DFT results

* Ir2InSn in P4/mmm: LAK (remark: doubtful) mean Fermi velocity 9.705 10⁵ m/s
* huanzalaite (magnesium wolframate): PBEsol calculated band gap 3.3 eV [measured: band gap 4.06 eV (wolframite, monoclinic)]
* Sr2SnO4 in Cmce, -1% biaxial strain in the (100) plane: HSE06 lowest optical phonon at the zone centre (negative if imaginary) 17.46 cm⁻¹
* Pb3SnSeTe3 in P4/mmm, no. 123, +3% biaxial strain in the (001) plane: GAM lowest optical phonon at the zone centre (negative if imaginary) -81.34 cm⁻¹
* Zn2Al2Se5 in P-3m1, no. 164: TM (remark: doubtful: it includes the strain energy of another functional's geometry) energy of formation -0.6 eV per atom
* nickel diselenide in P-3m1, no. 164, +1.2% biaxial strain in the (0001) plane: mBEEF calculated band gap 0.0 eV
* BaSrBiF in P4/nmm, no. 129: PBEsol+D3 volume 31 Å³ per atom
* wurtzite beryllium monoxide in P6_3mc, no. 186: PET-OMAD-S+D3(BJ) (machine-learned potential) lowest optical phonon at the zone centre (negative if imaginary) 301.1 cm⁻¹, mean lattice thermal conductivity at 300 K 389.1 W/(m K), lattice thermal conductivity across the c axis at 300 K 389.8 W/(m K), lattice thermal conductivity along the c axis at 300 K 387.6 W/(m K), mean lattice thermal conductivity at 300 K with a single isotope of each element 396.8 W/(m K) [measured: thermal conductivity 240 W/(m K) (99.5% pure ceramic), thermal conductivity 370 W/(m K) (bromellite, in the basal plane), thermal conductivity 2.5 W/(cm K) (approximate)]
* WCo2Ni in P4/mmm, no. 123, on the lattice of TiCo2Ni: PBEsol (remark: without LO-TO splitting) top optical phonon 268 cm⁻¹
* CuAl5 in I4/mcm: HSE06 volume 16 Å³ per atom
* ZnInAsSe in R3m, -1% biaxial strain in the (0001) plane: PBEsol energy relative to the unstrained cell 2.232 meV/atom, mean in-plane stress, positive in tension -1.200 GPa
* Li2MgBr2Cl2 in Cmmm, no. 65: r2SCAN+D3(BJ)-ATM static permittivity 11
* Zn5S3Te2 in Imm2, no. 44: PBEsol (remark: doubtful) mean electronic relative permittivity 7.548, mean lattice thermal conductivity at 300 K 8.972 W/(m K), mean lattice thermal conductivity at 300 K with a single isotope of each element 9.344 W/(m K), long-wavelength refractive index (mean over directions) 2.747
* CaZnAgGa in F-43m, no. 216: PET-OMAD-S (machine-learned potential) longitudinal speed of sound in a polycrystal 3.204 km/s, transverse speed of sound in a polycrystal 0.902 km/s, elastic Debye temperature 115.4 K
* SrTi2C2 in I4/mmm: optB88-vdW volume 17 Å³ per atom
* LaCu4Zn2 in I4/mmm: HSE06 calculated band gap 0.0 eV
* Al2AsSb in P-4m2, +2.4% biaxial strain in the (001) plane, other dimensions held: r²SCAN lowest optical phonon at the zone centre (negative if imaginary) 91.41 cm⁻¹
* Rb2AuCuSe2 in C2/m, no. 12, +1% uniaxial strain along [100]: PBEsol static permittivity 9
* TaNi in P21/m: HSE06 energy of formation -0.1 eV per atom
* BaCaPBr in R3m, no. 160: PBEsol mean electron mass 0.47 electron masses
* Pb2GeTe2F2 in P-4m2, on the lattice of Ba2GeTe2F2: r²SCAN (remark: without LO-TO splitting) top optical phonon 199 cm⁻¹
* TiNb2 in Fd-3m, no. 227: r²SCAN (remark: doubtful) resistivity at 300 K 110 μΩ cm
* HgGa4Sb4Te in R3m, no. 160, -2% uniaxial strain along [11-20]: PBEsol energy relative to the unstrained cell 2.628 meV/atom, uniaxial stress, positive in tension -1.455 GPa
* Ca2N2S in C2/c, -0.8% uniaxial strain along [010]: PBEsol (remark: without LO-TO splitting) top optical phonon 1578 cm⁻¹